DFT results

At the hybrid DFT (HSE06) level, a C-for-N substitution (site 6 of 8) in Sc4GaAl3N8 (Cm, monoclinic) (1 out of 24) shows a calculated widest band gap in the vicinity of the Fermi level of 1.937 eV, a calculated energy gap between occupied and unoccupied states of 1.937 eV, a total spin moment per cell of 1 μ_B and a max. atomic spin moment ms of 0.542 μ_B.
According to r2SCAN+D3(BJ), KNaLi2S2 (P4mm, tetragonal) has a calculated widest band gap in the vicinity of the Fermi level of 3.501 eV and a calculated energy gap between occupied and unoccupied states of 3.501 eV.
According to r2SCANh, rock-salt PbS has a calculated widest band gap in the vicinity of the Fermi level of 0.941 eV and a calculated energy gap between occupied and unoccupied states of 0.941 eV. As measured, it has a band gap of 0.42 eV (NaCl type).
At the DFT (r2SCAN) level, an Al-for-Ga substitution (site 2 of 6) in Ga6As5Sb (Pm, monoclinic) (1 out of 24) shows a calculated widest band gap in the vicinity of the Fermi level of 0.471 eV and a calculated energy gap between occupied and unoccupied states of 0.471 eV.
At the DD-r2SCANH level, a neutral vacancy on the In sublattice (site 2 of 2) in In2Al2P3As (P3m1, trigonal) (32-atom host supercell) (remark: doubtful: the moment doesn't fit the electron count, so bands are partly filled on this k-mesh) shows a calculated widest band gap in the vicinity of the Fermi level of 1.243 eV, a calculated energy gap between occupied and unoccupied states of 0.000 eV, a total spin moment per cell of 1.5 μ_B and a max. atomic spin moment ms of 0.348 μ_B.
According to hybrid DFT (HSE06), a Ge-for-Al substitution (site 2 of 3) in GaAl3N4 (P2_1, monoclinic) (1 out of 12) has a calculated widest band gap in the vicinity of the Fermi level of 4.207 eV and a calculated energy gap between occupied and unoccupied states of 0.000 eV. Measurements on GaAl3N4 (alloy, P63mc) find a band gap of 5.2 eV (film, doped, 295 K, photoluminescence).
According to hybrid DFT (HSE06), Al substituting for Hg (site 8 of 8) in Cd2Hg8S5Se5 (Cm) (1 in 16) has a calculated widest band gap in the vicinity of the Fermi level of 0.350 eV and a calculated energy gap between occupied and unoccupied states of 0.000 eV.
According to HISS, NbSi7N8O4 (P1, triclinic) (middle pair) (remark: doubtful) has a calculated widest band gap in the vicinity of the Fermi level of 2.964 eV.
At the hybrid DFT (HSE06) level, a F-for-O substitution in Na2SO3 (P-3, trigonal) (1 out of 18) shows a calculated widest band gap in the vicinity of the Fermi level of 2.667 eV, a calculated energy gap between occupied and unoccupied states of 2.667 eV, a total spin moment per cell of 1 μ_B and a max. atomic spin moment ms of 0.195 μ_B.
According to PBE0-1/3, AlBr4 (P-1, triclinic) has a calculated widest band gap in the vicinity of the Fermi level of 4.917 eV and a calculated energy gap between occupied and unoccupied states of 4.917 eV.
According to AM05, a Sc-for-Zn substitution (site 2 of 2) in 4H-ZnS (1 out of 16) (remark: doubtful: the moment doesn't fit the electron count, so bands are partly filled on this k-mesh) has a calculated widest band gap in the vicinity of the Fermi level of 2.177 eV and a calculated energy gap between occupied and unoccupied states of 0.000 eV. Experimentally, undoped ZnS (4H, P63mc) has a band gap of 3.85 eV.
According to MS-PBEl, a Cd-for-Hg substitution in alpha-HgS (8.33% Cd-doped) has a calculated widest band gap in the vicinity of the Fermi level of 1.673 eV and a calculated energy gap between occupied and unoccupied states of 1.673 eV. When undoped HgS (hexagonal, P3121) is measured, the band gap is 2.0 eV (300 K).
At the HSE06+SOC level, a Cd-for-Cu substitution (site 2 of 2) in KCu2NbSe4 (Pm, monoclinic) (1 out of 8) shows a calculated widest band gap in the vicinity of the Fermi level of 1.314 eV, a total spin moment per cell of 0.992 μ_B, a max. atomic spin moment ms of 0.661 μ_B and a largest single-atom μ_orb (magnitude) of 0.023 μ_B.
According to B1WC, Tl3TaS4 (I-43m, cubic) has a calculated widest band gap in the vicinity of the Fermi level of 3.332 eV and a calculated energy gap between occupied and unoccupied states of 3.332 eV. Experimentally, it has a band gap of 2.6 eV.
At the hybrid DFT (HSE06) level, InGa5AlSb7 (Cm, monoclinic) shows a calculated widest band gap in the vicinity of the Fermi level of 0.782 eV and a calculated energy gap between occupied and unoccupied states of 0.782 eV.
According to HISS, La2ZrO5 (Cmcm, orthorhombic) has a calculated widest band gap in the vicinity of the Fermi level of 5.810 eV and a calculated energy gap between occupied and unoccupied states of 5.810 eV.
According to PBE0-1/3, GaAl5P3As3 (Pm, monoclinic) has a calculated widest band gap in the vicinity of the Fermi level of 3.227 eV and a calculated energy gap between occupied and unoccupied states of 3.227 eV.
At the HSE06+D3(BJ) level, In4Ga4SSe7 (Cm, monoclinic) shows a calculated widest band gap in the vicinity of the Fermi level of 1.386 eV and a calculated energy gap between occupied and unoccupied states of 1.386 eV.
According to DFT (r2SCAN), a S-for-Te substitution (next to 3 Ga) in InGa3Se4Te2 (Cm, monoclinic) (8.33% S-doped) has a calculated widest band gap in the vicinity of the Fermi level of 0.975 eV and a calculated energy gap between occupied and unoccupied states of 0.975 eV.
At the DFT (LDA) level, BaTeO4 (P2_1/c, monoclinic) shows a calculated widest band gap in the vicinity of the Fermi level of 2.331 eV and a calculated energy gap between occupied and unoccupied states of 2.331 eV.
According to optPBE-vdW, suredaite (PbSnS3) has a calculated widest band gap in the vicinity of the Fermi level of 0.980 eV and a calculated energy gap between occupied and unoccupied states of 0.980 eV. In experiments on it, the band gap is 1.05 eV (orthorhombic).
According to DFT (r2SCAN), a Hg-for-Al substitution in Ga2AlAsSe3 (Cm, monoclinic) (1 out of 6) (remark: doubtful: the run may have ended in a false, metastable or unconverged electronic or spin state) has a calculated widest band gap in the vicinity of the Fermi level of 0.765 eV.
At the optPBE-vdW level, a S-for-N substitution (site 3 of 3) in SrCaTi2N4 (P4mm, tetragonal) (1 out of 16) shows a calculated widest band gap in the vicinity of the Fermi level of 1.057 eV and a calculated energy gap between occupied and unoccupied states of 0.000 eV.
According to hybrid DFT (HSE06), CsZn4P3 (P4/mmm) has a calculated widest band gap in the vicinity of the Fermi level of 0.881 eV and a calculated energy gap between occupied and unoccupied states of 0.881 eV.
According to DD-RSH-CAM, a neutral Ca vacancy in Ca2LaFeO6 (R-3) (40-atom cell) (remark: not the ground state; doubtful) has a calculated widest band gap in the vicinity of the Fermi level of 1.504 eV.
According to hybrid DFT (HSE06), Y substituting for Bi in tetragonal zircon BiVO4 (I41/amd) (1 in 6) has a calculated widest band gap in the vicinity of the Fermi level of 3.717 eV and a calculated energy gap between occupied and unoccupied states of 3.717 eV.
According to HSE06+D3(BJ), a Ge-for-P substitution in AgPS4 (P-1, triclinic) (1 out of 6) has a calculated widest band gap in the vicinity of the Fermi level of 0.773 eV, a calculated energy gap between occupied and unoccupied states of 0.272 eV, a total spin moment per cell of 1 μ_B and a max. atomic spin moment ms of 0.216 μ_B.
According to sX-LDA, a neutral vacancy on the Zr sublattice in a sheet of HfZrS4 (24-atom host supercell) has a calculated widest band gap in the vicinity of the Fermi level of 1.603 eV and a calculated energy gap between occupied and unoccupied states of 1.603 eV.
According to DFT (r2SCAN), neutral interstitial Te in BaFeTeO6 (P312, trigonal) (27-atom host supercell) (remark: doubtful) has a calculated widest band gap in the vicinity of the Fermi level of 0.576 eV and a calculated energy gap between occupied and unoccupied states of 0.000 eV.
According to HSE12, a neutral Ga-on-Al antisite (next to 4 As) in Ga5Al2As6Sb (Cm, monoclinic) (42-atom host supercell) has a calculated widest band gap in the vicinity of the Fermi level of 0.900 eV and a calculated energy gap between occupied and unoccupied states of 0.900 eV.
According to DSH, double perovskite Ca2FeSbO6 (remark: not the ground state) has a calculated widest band gap in the vicinity of the Fermi level of 5.351 eV, a calculated energy gap between occupied and unoccupied states of 5.351 eV and a max. atomic spin moment ms of 4.396 μ_B.
According to r2SCAN+D4, RbBaHgBi (F-43m) has a calculated widest band gap in the vicinity of the Fermi level of 0.936 eV and a calculated energy gap between occupied and unoccupied states of 0.936 eV.